DFT results

Within PBEsol, Nb3Au5 [Im-3m] (remark: doubtful: the cell and its end members may not have kept one structure) is found to have an energy of mixing from Nb and Au in the Im-3m structure of 136.8 meV/atom. CsCl-type ScAg was studied in PBE, where its density of states within about 0.2 eV of the Fermi level equals 0.870 states/eV per atom and its mean Fermi velocity equals 4.298 10⁵ m/s. Measurements on La (hcp, P63/mmc) at ambient pressure find a density of 6.17 g/cm³. Within r2SCAN, hcp La [P6$_{3}$/mmc, no. 194] (at 8 GPa) is found to have a lattice constant a of 3.444 Å, a lattice constant c of 5.669 Å, a density of 7.921 g/cm³, a mean distance to the nearest neighbour of 3.444 Å, a shortest distance from La to its first shell of neighbours of 3.444 Å and a longest distance from La to its first shell of neighbours of 3.462 Å. Cs$_{2}$AgBiBr$_{6}$ [Fm$\bar{3}$m, no. 225] was studied in LDA, where its volume equals 33 Å³ per atom. Measurements on BeTe (zinc blende, F-43m) find a band gap of 2.8 eV (300 K, indirect, optical reflection). wurtzite BeTe [P63mc] was studied in GW (G₀W₀@PBE), where its calculated band gap equals 3.1 eV. Within PET-MAD-S 1.6 (machine-learned potential), NbSiC$_{2}$ [P3m1, no. 156] is found to have an elastic constant C44 of 73.43 GPa, a Poisson's ratio (Hill average) of 0.280, a longitudinal speed of sound in a polycrystal of 8.256 km/s, a transverse speed of sound in a polycrystal of 4.565 km/s and an elastic Debye temperature of 656.5 K. Within r2SCAN, antifluorite Li$_{2}$Se (+1.6% uniaxial strain along [001]) is found to have a hole mass (harmonic mean over directions) of 0.622 m_e, an energy relative to the unstrained cell of 0.872 meV/atom and a uniaxial stress, positive in tension of 1.010 GPa. Experimentally, unstrained BAs (F-43m) has a volume of 13.63 Å³/atom (diffraction). c-BAs (+2.4% biaxial strain in the (111) plane) was studied in PET-OMAD-S (machine-learned potential), where its volume equals 14 Å³ per atom. In the lab, HfNi2Sn (Fm-3m) shows a volume of 15.19 Å³/atom (diffraction). full-Heusler HfNi$_{2}$Sn [Fm$\bar{3}$m, no. 225] was studied in r2SCAN, where its volume equals 15 Å³ per atom. Measurements on unstrained InN (wurtzite, P63mc) find an electron mobility of 3200 cm²/(V s). InN (-0.5% uniaxial strain along [0001]) was studied in PBEsol on HSE06 bands with spin–orbit coupling (remark: doubtful: the result may have an error that comes from the set-up or the analysis), where its electron mobility at 300 K (mean over directions) equals 5044 cm²/(V s), its electron mobility at 300 K (along the stress) equals 4429 cm²/(V s) and its electron mobility at 300 K (across the stress, on average) equals 5351 cm²/(V s). Within PET-OMAD-S+D3(BJ) (machine-learned potential), BAl$_{2}$AsSb$_{2}$ [I$\bar{4}$m2, no. 119] is found to have a lowest optical phonon at the zone centre (negative if imaginary) of 69.03 cm⁻¹. Ti2NbCN2 [I4/mmm] (on the lattice of Ti2VCN2) was studied in r2SCAN, where its resistivity times mean free path, ρλ (along c) equals 22.23 10⁻¹⁶ Ω m².